Simulation summary

ZnMgO2 [No. 129], pressure: 4 GPa
functional: HSE06
computed smallest valence-to-conduction band gap at the same k-point: 4.839 eV
observed: ZnMgO2 (alloy, P63mc): band gap 4.5 eV (film)

BaAu2HfSe3S [P1]
functional: r²SCAN
computed smallest valence-to-conduction band gap at the same k-point: 1.899 eV

lithium oxide [No. 62]
functional: HSE06
computed smallest valence-to-conduction band gap at the same k-point: 7.434 eV

Cd3Mg2S5 [No. 166]
functional: LDA
computed smallest valence-to-conduction band gap at the same k-point: 1.154 eV

Ga4InPAs4 [No. 160]
functional: HSE06
computed smallest valence-to-conduction band gap at the same k-point: 0.907 eV

Ba2TiSnO6 [Amm2]
functional: DD-PBE0
computed smallest valence-to-conduction band gap at the same k-point: 4.512 eV

CsRbLi2Te2 [P4mm], on the lattice of CsKLi2Te2
functional: HSE06
computed smallest valence-to-conduction band gap at the same k-point: 3.065 eV

CdMgSTe [No. 25], under biaxial strain of -4.5% in the (001) plane, other dimensions fixed
functional: revPBE0
computed smallest valence-to-conduction band gap at the same k-point: 2.754 eV

Zn3CdGe2O8 [No. 166]
functional: HISS
computed smallest valence-to-conduction band gap at the same k-point: 4.046 eV

Zn2CdMg5O8 [No. 123], pressure: 2.5 GPa
functional: GW (G0W0@r²SCAN)
computed smallest valence-to-conduction band gap at the same k-point: 4.927 eV

ZrSi2C3 [No. 44]
functional: HSE06
computed smallest valence-to-conduction band gap at the same k-point: 1.127 eV

magnesium orthotitanate [No. 74]
functional: r²SCAN+D3(BJ)
computed smallest valence-to-conduction band gap at the same k-point: 3.883 eV

InSc2YN4 [No. 99], +2.25% biaxial strain parallel to (001)
functional: PBE0
computed smallest valence-to-conduction band gap at the same k-point: 2.206 eV

SnIn2ZnN4 [No. 82]
functional: HSE06
computed smallest valence-to-conduction band gap at the same k-point: 0.846 eV
orientationally averaged effective hole mass (harmonic average): 0.207 m_e

CdS [P3121]
functional: HSE06
remark: doubtful: the cell's symmetry or starting geometry may have kept it from a lower structure
computed smallest valence-to-conduction band gap at the same k-point: 2.074 eV
observed: CdS (P63mc): band gap 2.42 eV (bulk)

Cd4Hg3S6Se [R3m], at 1 GPa
functional: HSE06
computed smallest valence-to-conduction band gap at the same k-point: 0.680 eV